First-principles data

Q: What does PBE give for D0a TaNi3 (+0.5% [001] uniaxial strain)?
A: The lattice parameter along the a axis is 4.243 Å, the lattice constant b is 5.107 Å, the c lattice constant is 4.575 Å, the crystal density is 11.96 g/cc, the average nearest-neighbor distance ⟨d_NN⟩ is 2.540 Å and the d_min(Ta–first shell) is 2.557 Å.
Experimentally, TaNi3 (Pmmn) has a = 4.25, b = 5.114, c = 4.542 Å (diffraction, on the paper's own axes).